Simulation summary

| Formula | Space group | System | Method | Remark | Result | experiment |
|---|---|---|---|---|---|---|
| BaFeAlO4 | P6_3 | - | r²SCAN+U | - | average volume per atom 15.7 Å³/atom | - |
| LaHSe | P-6m2 | - | r²SCAN+rVV10 | - | average volume per atom 19.8 Å³/atom | - |
| VCr2Si6 | I4/mmm | - | PBE | - | density 4.89 g cm⁻³; E_hull (compound itself excluded from the hull) 25 meV per atom; atomization energy per atom 4.93 eV per atom; density of states at the Fermi energy 0.32 per eV per atom | - |
| FeThN2 | P4/mmm | no spin | r2SCAN | - | density 10.53 g cm⁻³; atomization energy per atom 6.02 eV per atom; density of states at the Fermi energy 1.009 per eV per atom | - |
| YPt2SnSi | P4/nmm | - | r2SCAN | - | formation enthalpy -1.03 eV per atom | - |
| lithium manganese(III) oxide (LiMnO2) | P1 | - | r2SCAN | - | energy lowering from the most stable collinear to a non-collinear spin structure 0.0 meV per magnetic atom; frozen-geometry noncollinear (NCL) energy gain 0.0 meV per magnetic atom; E(lowest coplanar or collinear) − E(noncoplanar) 0.0 meV per magnetic atom; E(trial's own order) − E(lowest order found, collinear or not) 0.0 meV per magnetic atom; net magnetisation per magnetic atom with non-collinear spins allowed 0.80 Bohr magnetons; magnetisation with non-collinear order allowed 0.26 T | - |
| NpAsTe | P4/nmm | - | PBE | - | density 9.58 g cm⁻³; E_hull (compound itself excluded from the hull) 21 meV per atom; atomization energy per atom 4.18 eV per atom; density of states at the Fermi energy 2.02 per eV per atom | - |
| NaBC5 | Pm | - | r2SCAN | - | density 2.00 g cm⁻³; E_hull (compound itself excluded from the hull) 26 meV per atom; atomization energy per atom 6.57 eV per atom | - |
| MnCr2O6 | P4_2/mnm | - | r²SCAN+rVV10 | - | calculated band gap 0.00 eV | - |
| RbLiCrO4 | P63 | - | r2SCAN | - | average volume per atom 16.4 Å³/atom | volume 16.92 Å³/atom (diffraction) |
| thallium tungstate (Tl2WO4) | C2 | - | PBE | - | magnetization M 0.00 Bohr magnetons per atom | - |
| LaSbCN2 | P2_1/m | - | PBEsol | - | magnetization M 0.00 Bohr magnetons per atom | - |
| thortveitite-type indium disilicate | - | - | HSE06 | - | magnetization M 0.00 Bohr magnetons per atom | - |
| NbBO4 | I41/amd | - | PBE | - | average volume per atom 9.1 Å³/atom | volume 8.81 Å³/atom (diffraction) |
| beta-chromium(II) diphosphate | - | compare: mixture | PBEsol | - | V_PBEsol 11.77 Å³/atom; E_form at the PBEsol level -1.938 eV per atom; highest PBEsol on-site magnetic moment 2.97 Bohr magnetons | Cr2P2O7 (C2/c): volume 11.83 Å³/atom (140 K, diffraction) |
| GdRh2SiB | I4mm | - | PBE | - | magnetization M 0.00 Bohr magnetons per atom | - |
| Sr3Tm4O9 | R3 | - | HSE06 | 4f levels left out | calculated band gap 5.21 eV | - |
| AgPtO3 | Cc | - | r2SCAN | - | largest atom-resolved magnetic moment 0.31 Bohr magnetons; spontaneous magnetization 0.20 T; modulus of the electron spin polarization P(E_F) 77 %; ferromagnetic stabilization energy relative to the lowest competing magnetic order 11 meV per magnetic atom | - |
| CsInF3 | Fm-3m | - | HSE06 | - | calculated minimum vertical gap between the valence and conduction bands 4.38 eV | - |
| dicalcium nitride (Ca2N) | P-3m1 | - | r²SCAN+rVV10 | - | formation enthalpy -0.93 eV per atom | - |
| LiCaF3 | Pnma | - | HSE06 | - | calculated minimum vertical gap between the valence and conduction bands 10.38 eV | - |
| CsNa2Au3Bi2 | P-3m1 | - | HSE06 | - | calculated minimum vertical gap between the valence and conduction bands 0.73 eV | - |
| RbPtP | P6_3/mmc | - | r²SCAN+rVV10 | - | density 6.89 g cm⁻³; E_hull (compound itself excluded from the hull) 132 meV per atom; atomization energy per atom 4.06 eV per atom; density of states at the Fermi energy 0.73 per eV per atom | - |
| BaGeO2(OH)2 | Fdd2 | - | HSE06 | - | calculated band gap 5.77 eV | - |